crystal & symmetry & method & mean atomic volume [A^3/atom] & measured \\
\hline
monoclinic Tl$_{5}$V$_{3}$O$_{12}$ & #15 & r2SCAN+U & 17.1 & - \\
CsScO(CO3) & P-62m & r2SCAN+rVV10 & 14.6 & - \\
hexagonal yttrium monoaluminate & #194 & r2SCAN meta-GGA & 11.8 & volume = 12.34 Å³/atom (diffraction) \\
monoclinic NaTl$_{2}$AgMo$_{9}$Se$_{11}$ & #9 & HSE06 hybrid DFT & 22.4 & - \\
rhombohedral Mo$_{3}$Te$_{3}$I & #148 & r2SCAN meta-GGA & 27.2 & - \\
tetragonal Li$_{2}$HfPd$_{2}$Ag & #123 & r2SCAN meta-GGA & 15.8 & - \\
monoclinic K$_{3}$AgAl$_{4}$O$_{8}$ & #14 & r2SCAN+rVV10 & 13.6 & - \\
Pb2CdZn3W2O12 & I41/acd & r2SCAN+U & 13.1 & - \\
monoclinic molybdenum dioxydichloride & #9 & r2SCAN meta-GGA & 22.0 & - \\
V5Si2N8 & P-6m2 & r2SCAN meta-GGA & 9.5 & - \\
cubic trifluorosulfonium tetrafluoroborate & #195 & r2SCAN+rVV10 & 14.6 & (SF3)(BF4) (Pnma): volume = 13.77 Å³/atom (diffraction) \\
VReS4 & Pnma & r2SCAN+rVV10 & 17.5 & - \\
CuAlS2 & Pna21 & HSE06 hybrid DFT & 18.7 & CuAlS2 (I-42d): volume = 18.38 Å³/atom (diffraction) \\
trigonal Hg$_{3}$CrO$_{6}$ & #152 & r2SCAN meta-GGA & 15.1 & - \\
orthorhombic Ra$_{2}$CuO$_{3}$ & #71 & r2SCAN+U & 18.5 & - \\
tetragonal K$_{2}$ZnV$_{2}$O$_{7}$ & #113 & r2SCAN+rVV10 & 16.2 & - \\